Crystal  Space group  Case  Method  Calculated band gap [eV]  measured
hexagonal ScGa3N4  P-6m2  at 6 GPa  HSEsol  2.30  -
orthorhombic Sr2CuO3  Immm  -0.8% biaxial strain in the (001) plane  PBE  0.00  unstrained Sr2CuO3 (Immm): optical gap = 1.5 eV (roughly, the absorption edge, at an unstated temperature)
luzonite-type InGa3P4  P-43m  -  PBEsol  0.97  -
InAlO3  R32  -  LDA  2.20  -
4H-SiC  -  +4.5% biaxial strain in the (0001) plane, other dimensions held  AM05  1.80  unstrained SiC (4H, P63mc): band gap = 3.2 eV (300 K)
tetragonal MgPbBi2  P4/mmm  -1.2% biaxial strain in the (001) plane  LDA  0.00  -
orthorhombic PdNi3  Cmmm  -3.6% biaxial strain in the (100) plane  r2SCAN  0.00  -
β-CuBr  -  -  GLLB-SC  2.15  CuBr (zincblende, F-43m): band gap = 2.98 eV